Calculated properties

## B2 C3 Th3(1 1 0) (P2/m, no. 10), 5.2 Å slab
DFT-r2SCAN results
remark: doubtful: it includes the strain energy of another functional's geometry
specific surface energy: 1.02 J/m²

## Al1 La1 Te3(1 0 0) (I-4m2, no. 119), 4.4 Å slab
DFT-PBEsol results
specific surface energy: 0.36 J/m²

## Sn4S5TeSe2 (Cm)
DFT-PBEsol results
density of states N(E) averaged over approximately EF ± 0.4 eV: 0.178 states/eV per atom

## Bi1 Sb1 Se1 Te2 (R3m, no. 160), sheet, layer number N = 1
PBE+D3(BJ) results
CBM effective mass: 0.10 m0

## W2MoN3 (P3m1), neutral W vacancy (site 1 of 4), 48-atom cell
DFT-r2SCAN results
density of states N(E) averaged over approximately EF ± 0.4 eV: 0.586 states/eV per atom

## C2 Si3 Sn1 (Cm, no. 8)
DFT-r2SCAN results
ΔEf: 0.56 eV/atom

## Ge3 Sn1 (P3m1, no. 156)
DFT-PBE results
density of states N(E) averaged over approximately EF ± 0.4 eV: 0.117 states/eV per atom

## KLaTiO4 (P4/nmm), (100) surface, 5.7 Å film
DFT-HSE06 results
calculated lowest direct bandgap: 4.036 eV
experimental value: bulk KLaTiO4 (P4/nmm): band gap 4.09 eV (powder)

## C2 Si1 Ta1(11-20) (R3m, no. 160), 9.6 Å slab
DFT-r2SCAN results
density of states N(E) averaged over approximately EF ± 0.2 eV: 0.209 states/eV per atom

## Ga3Te2Se (Cm), sheet, 1 layer
r2SCAN+D3(BJ) results
remark: doubtful
electron affinity: 3.39 eV

## Ge5 N8 Si1 (Pm, no. 6), Si_Ge× center (site 5 of 5), 28-atom supercell, referenced to the pure elements
DFT-PBE results
defect formation enthalpy ΔHf: -2.19 eV

## In3 S1 Se2 (Cm, no. 8)
PBE+D3(BJ) results
ΔEf: -0.52 eV/atom

## alpha-quartz GeO2 (P3221), (0001) surface, 5.7 Å film
HSE06@PBE results
calculated electronic band gap: 3.87 eV
experimental value: bulk GeO2 (hexagonal, quartz type, P3121): band gap 6.6 eV

## Hf2 S8 Sn1 Ti1 (Cm, no. 8), sheet, 2 ML
PET-MAD-S 1.6+D3(BJ) (machine-learned potential) results
cleavage energy: 0.37 J/m²

## Ni1 W1(1 0 1) (P4/mmm, no. 123), 10.8 Å slab
DFT (LDA) results
remark: doubtful: it includes the strain energy of another functional's geometry
specific surface energy: 2.79 J/m²

## Al1 N6 Sc5 (C2/m, no. 12)
HSE06+D3(BJ) results
calculated electronic band gap: 1.14 eV

## B4 Cr3(1 0 0) (Immm, no. 71), 7.3 Å slab
DFT-PBE results
remark: doubtful
density of states N(E) averaged over approximately EF ± 0.2 eV: 0.772 states/eV per atom

## Cd2 S3 Te2 Zn3 (R3m, no. 160)
Stillinger-Weber (force field) results
V/N: 25.0 Å^3/atom

## hexagonal vanadium disilicide(0001), 10.6 Å slab
DFT-PBE results
magnetic moment per atom: 0.20 Bohr magnetons per atom

## SnSiGe2O8 (Immm)
DFT-r2SCAN results
bulk modulus B: 240 GPa

## Ni2 Ti1 W1(1 1 0) (P4/mmm, no. 123), 3.7 Å slab
r2SCAN+rVV10 results
calculated electronic band gap: 0.00 eV

## HfNbCN (P4/mmm)
PET-OMAD-S (machine-learned potential) results
V/N: 11.3 Å^3/atom

## WMoPt3Al7 (P312), Ga substituting for Pt (site 2 of 3), 16.7% Ga
DFT-r2SCAN results
a: 4.942 Å
unit-cell parameter c: 8.515 Å
mean dopant–neighbour distance over the 12 closest atoms: 2.790 Å
per-atom volume change ΔV/V0: 0.288 %

## Ge5 Pb3 Sn2 (C2, no. 5)
MACE-MPA-0 (machine-learned potential) results
Voigt–Reuss–Hill shear modulus: 14.07 GPa
aggregate Young's modulus Y (VRH): 37.16 GPa
highest Γ-point phonon frequency of the simulation cell: 175.4 cm^-1

## Hf1 O1 S5 Sr2 Zr1 (Cm, no. 8)
BLYP results
remark: doubtful: it includes the strain energy of another functional's geometry
E_mix (ref. Sr₂HfZrO₆ and Sr₂HfZrS₆, both I4/m): 34.26 meV atom⁻¹

## Nb1 O4 Ti1 (P-42₁m, no. 113), V_O× center (next to 1 Nb and 2 Ti), 24-atom supercell, referenced to the pure elements
MACE-MPA-0 (machine-learned potential) results
defect formation enthalpy ΔHf: 5.12 eV

## Sn3SeS2O3, sheet
DFT-PBEsol results
remark: doubtful
electron affinity: 4.60 eV

## H2 O6 V2 Zr1 (P-3m1, no. 164)
HSE03 results
calculated electronic band gap: 3.87 eV

## Al5 As4 P1 (I-4m2, no. 119)
PBE0 results
calculated largest gap near EF: 2.898 eV
calculated energy of the lowest unoccupied state relative to the highest occupied state: 2.898 eV

## Ge2 Pb1 Si1(0 1 0) (Cm, no. 8), 4.2 Å slab
DFT (LDA) results
VBM depth below vacuum: 4.79 eV

## Br6 Mg2 Sn1 (C2/m, no. 12), sheet, 2 ML
PBE+D3(BJ) results
electron affinity: 3.44 eV

## K4HgP2 (R-3m), (11-20) surface, 11.2 Å film
DFT-PBE results
remark: doubtful: it includes the strain energy of another functional's geometry
specific surface energy: 0.29 J/m²